Simulation summary

Ga$_{4}$Pb$_{3}$MgO$_{10}$ (P1, #1) by SevenNet-0 (machine-learned potential) → cell volume per atom 15 Å^3/atom
SnZrHfSe$_{6}$ (P312, #149) by HSE06+D3(BJ) → cell volume per atom 24 Å^3/atom
AlCd$_{2}$AgSe$_{4}$ (I$\bar{4}$, #82), at p = 2 GPa by DFT-PBEsol → cell volume per atom 25 Å^3/atom
Hf$_{2}$WS$_{5}$Te (P3m1, #156) by vdW-DF3-opt2 → cell volume per atom 21 Å^3/atom
Nb3V3Ir2 (R32) by DFT-HSE06 → cell volume per atom 15 Å^3/atom
LuBa$_{2}$PO$_{6}$ (Fm$\bar{3}$m, #225), (001) plane strained biaxially by -0.8% by PBEsol+D3(BJ) → cell volume per atom 12 Å^3/atom
BiNaSSe (R3m, #160) by DFT-r2SCAN → cell volume per atom 25 Å^3/atom
Al$_{4}$Pt$_{3}$Co (R3, #146) by EAM (force field) → cell volume per atom 15 Å^3/atom
HgCu$_{2}$GeSSe$_{3}$ (Cm, #8) by OFR2 → cell volume per atom 22 Å^3/atom
In$_{4}$RbI$_{5}$ (I4/m, #87), (001) plane strained biaxially by +1.5% by DFT-HSE06 → cell volume per atom 46 Å^3/atom
hexagonal diamond Sn by GFN1-xTB (tight binding) → cell volume per atom 35 Å^3/atom; vs experiment: Sn (I41/amd): volume 27.05 Å³/atom (diffraction)
Zr2Sn (I4/mcm) by MACE-MPA-0 (machine-learned potential) → cell volume per atom 23 Å^3/atom
InAuO$_{2}$ (R$\bar{3}$m, #166) by DFT-HSE06 → cell volume per atom 15 Å^3/atom
Mo$_{2}$S$_{3}$Se (Imm2, #44) by DFT-HSE06 → cell volume per atom 19 Å^3/atom
Cs2MgPbTe4 (I-42m) by DFT-r2SCAN → cell volume per atom 41 Å^3/atom
BiCdInCl$_{6}$ (P312, #149) by DFT-PBEsol → cell volume per atom 31 Å^3/atom
ZrO$_{2}$ (C2/m, #12) by rigid-ion Morse (force field) → cell volume per atom 15 Å^3/atom; vs experiment: ZrO2 (P21/c): volume 11.72 Å³/atom (diffraction)
CuZnCa$_{4}$O$_{6}$ (C2/m, #12) by DFT-PBEsol → cell volume per atom 12 Å^3/atom
InRu$_{3}$Si$_{2}$ (P4/mmm, #123) by PET-MAD-S 1.6 (machine-learned potential) → cell volume per atom 14 Å^3/atom
Hf$_{2}$SSe$_{2}$Te (Pm, #6) by r2SCAN+D3(BJ) → cell volume per atom 26 Å^3/atom
Zn$_{4}$S$_{3}$Se (Pmm2, #25) by DFT-PBEsol → cell volume per atom 20 Å^3/atom
Zr$_{3}$S$_{3}$Se$_{2}$Te (Cm, #8), (001) plane strained biaxially by +0.75% by r2SCAN+D3(BJ)-ATM → cell volume per atom 26 Å^3/atom
BiIn$_{4}$Sb$_{3}$ (I4mm, #107) by DFT-HSE06 → cell volume per atom 29 Å^3/atom
PtSn$_{2}$S$_{6}$ (P$\bar{3}$m1, #164) by rev-vdW-DF2 → cell volume per atom 21 Å^3/atom
Hf$_{3}$TeS$_{2}$H$_{3}$Br$_{3}$ (Cm, #8) by HSE06+D3 → cell volume per atom 19 Å^3/atom
Be$_{2}$HgS$_{2}$Se (R3m, #160) by r2SCAN+D3(BJ)-ATM → cell volume per atom 18 Å^3/atom
Rb2LiTcO4 (I-4) by DFT-HSE06 → cell volume per atom 17 Å^3/atom
SnC (P3m1, #156), (0001) plane strained biaxially by +2.4% by MACE-MPA-0 (machine-learned potential) → cell volume per atom 17 Å^3/atom
TiWSi$_{4}$ (P4/nmm, #129) by HSE03 → cell volume per atom 14 Å^3/atom
SnSiGe2 (P-4m2), -1.5% biaxial strain in the (001) plane by GFN1-xTB (tight binding) → cell volume per atom 25 Å^3/atom
NbAlO$_{4}$ (I$\bar{4}$m2, #119) by MACE-MPA-0 (machine-learned potential) → cell volume per atom 12 Å^3/atom
Ca4Au2BiP (P2/m) by DFT-r2SCAN → cell volume per atom 25 Å^3/atom